* HfSSe (P2/m): DFT-LDA calculated bandgap 0.25 eV
* rhombohedral cesium triiodogermanate, -1% biaxial strain in the (11-20) plane: MACE-MPA-0 (machine-learned potential) strain-induced change in total energy 0.603 meV atom⁻¹, average of the two in-plane principal stresses (tension taken as positive) -0.211 GPa
* SnSi5 (Imm2): GFN1-xTB (tight binding) minimum optical phonon frequency ω<sub>min</sub> at the Γ point (imaginary modes negative) 73.41 1/cm
* MgSnO<sub>2</sub> (P4mm), at 6 GPa: PBE+D3 atomic volume 14.9 A^3/atom
* Gd3AsO7 (C2221): PBE+U net magnetic moment μ 0.00 μ_B/atom
* TaPt<sub>3</sub>Se<sub>8</sub> (P2/m): PBE+D3(BJ) formation energy -0.40 eV/atom
* CsTiSSe (Pmm2): GGA-PBEsol net magnetic moment μ 0.23 μ_B/atom
* HfSi<sub>3</sub>N<sub>4</sub> (P4/mmm): rSCAN (remark: doubtful: it includes the strain energy of another functional's geometry) formation energy -0.20 eV/atom
* indium monophosphide, +3% biaxial strain in the (001) plane: GGA-PBEsol calculated bandgap 0.27 eV; vs measured: unstrained InP (zincblende, F-43m): band gap 1.34 eV (300 K, direct)
* MgTiO3 (C2/m): r²SCAN atomic volume 10.4 A^3/atom; vs measured: MgTiO3 (R-3): volume 10.26 Å³/atom (diffraction)
* Al<sub>6</sub>As<sub>5</sub>Sb (Cm): PET-OMat-S (machine-learned potential) minimum optical phonon frequency ω<sub>min</sub> at the Γ point (imaginary modes negative) 53.58 1/cm
* B6O (R-3m), -0.8% uniaxial strain along [1-100]: r2SCAN+rVV10 atomic volume 7.3 A^3/atom; vs measured: unstrained B6O (R-3m): volume 7.37 Å³/atom (diffraction)
* 51R-carborundum, +1.6% biaxial strain in the (0001) plane: GGA-PBE calculated minimum direct energy gap 3.071 eV; vs measured: unstrained SiC (3C, F-43m): smallest direct gap 5.8 eV (X5v-X1c critical point transition, assigned with band calculation, reflectivity)
* zirconium silicon telluride (P4/nmm): r²SCAN (remark: doubtful: it relaxed to a cell whose proportions differ from the given one's by over 8%) electronic density of states near the Fermi level (within about 0.2 eV) 0.241 states/eV per atom, G<sub>Hill</sub> 34.97 GPa, Young's modulus (Voigt–Reuss–Hill average) 82.26 GPa, elastic tensor component C<sub>11</sub> 178.2 GPa, elastic tensor component C<sub>12</sub> 32.84 GPa, elastic tensor component C<sub>13</sub> 18.25 GPa
* Ca4PBiO (I4mm): r²SCAN formation energy -1.81 eV/atom
* rock-salt calcium monosulfide, -1.2% biaxial strain in the (111) plane: GGA-PBE atomic volume 22.9 A^3/atom; vs measured: unstrained CaS (Fm-3m): volume 23.03 Å³/atom (diffraction)
* Ta<sub>3</sub>Mo<sub>2</sub>CrN<sub>6</sub> (P3m1): GGA-PBE (remark: doubtful: it includes the strain energy of another functional's geometry) formation energy -0.64 eV/atom
* CaCO3 (Pnma), +1% biaxial strain in the (010) plane: GGA-PBE cell parameter a 6.735 angstrom, unit-cell parameter b 8.461 angstrom, c-axis length 4.588 angstrom, crystallographic density D<sub>x</sub> 2.543 g/cm3, average distance from each atom to its closest neighbor 1.515 angstrom, shortest center-to-vertex distance in the C coordination polyhedron 1.294 angstrom; vs measured: CaCO3 (Pnma): a = 5.743, b = 4.962, c = 7.969 Å (diffraction, on the paper's own axes); unstrained CaCO3 (aragonite, Pnma): density 2.93 g/cm³ (specific gravity)
* dicobalt germanide (Pnma), +1% biaxial strain in the (010) plane: GGA-PBEsol cell parameter a 5.010 angstrom, unit-cell parameter b 3.744 angstrom, c-axis length 7.220 angstrom, crystallographic density D<sub>x</sub> 9.343 g/cm3, average distance from each atom to its closest neighbor 2.348 angstrom, shortest center-to-vertex distance in the Co coordination polyhedron 2.331 angstrom; vs measured: Co2Ge (orthorhombic Co2Si-type, Pnma): a = 5.02, b = 3.82, c = 7.26 Å (XRD, on the paper's own axes); unstrained Co2Ge (hexagonal, P63/mmc): density 8.91 g/cm³ (theoretical)
* Sc<sub>2</sub>YLuO<sub>6</sub> (P3m1): SevenNet-l3i5 (machine-learned potential) formation energy -3.47 eV/atom
* ordered Mg<sub>0.375</sub>Hg<sub>0.625</sub>Se<sub>0.25</sub>Te<sub>0.75</sub> (R3m): DFT-LDA atomic volume 31.4 A^3/atom
* AuSbS2 (C2/m): GGA-PBE formation energy 0.00 eV/atom
* Pb3Si5 (Pmm2), +2% biaxial strain in the (001) plane, other dimensions held: GGA-PBE electronic density of states near the Fermi level (within about 0.2 eV) 0.235 states/eV per atom, strain-induced change in total energy 7.097 meV atom⁻¹, average of the two in-plane principal stresses (tension taken as positive) 2.007 GPa
* SbInSeTe<sub>2</sub>, atomically thin sheet: HSE calculated minimum direct energy gap 1.156 eV